Calculated properties

barium iridium oxide Ba<sub>4</sub>Ir<sub>6</sub>O<sub>19</sub> (space group #197) by r²SCAN (remark: without LO-TO splitting) → top optical phonon 702 cm⁻¹
potassium lead oxide K<sub>2</sub>PbO<sub>3</sub> (space group #36) by r²SCAN (remark: without LO-TO splitting) → top optical phonon 594 cm⁻¹
C<sub>14</sub>H<sub>14</sub>CoN<sub>8</sub>O<sub>2</sub> (space group #14) by r2SCAN+rVV10 (remark: without LO-TO splitting) → top optical phonon 3220 cm⁻¹
3R-MoSeS by r2SCAN+rVV10 (remark: without LO-TO splitting) → top optical phonon 442 cm⁻¹ [measured: MoSeS (Janus 2H-type monolayer, P3m1): highest zone-centre phonon = 441 cm⁻¹ (monolayer, 298 K, Raman)]
Sr6ScRu2O12 (space group C2/m) by r²SCAN (remark: without LO-TO splitting) → top optical phonon 810 cm⁻¹
rubidium lithium gallium fluoride Rb<sub>2</sub>LiGaF<sub>6</sub> (space group #166) by r²SCAN (remark: without LO-TO splitting) → top optical phonon 543 cm⁻¹
Sr2FeGaO5 (space group Cmc21) by r2SCAN+U (remark: without LO-TO splitting) → top optical phonon 689 cm⁻¹
cadmium aluminum molybdenum oxide Cd<sub>4</sub>Al<sub>6</sub>MoO<sub>16</sub> (space group #217) by r²SCAN (remark: has imaginary modes; without LO-TO splitting) → top optical phonon 964 cm⁻¹
scandium nickel boride Sc<sub>3</sub>Ni<sub>20</sub>B<sub>6</sub> (space group #225) by r²SCAN (remark: without LO-TO splitting) → top optical phonon 537 cm⁻¹
tin tantalum niobium oxide SnTaNbO<sub>6</sub> (space group #8) by r²SCAN (remark: has imaginary modes; without LO-TO splitting) → top optical phonon 850 cm⁻¹
CaY2ZrO6 (space group R3) by r²SCAN (remark: without LO-TO splitting) → top optical phonon 631 cm⁻¹
Nd<sub>2</sub>SiO<sub>4</sub>Se (space group #57) by r²SCAN (remark: without LO-TO splitting) → top optical phonon 960 cm⁻¹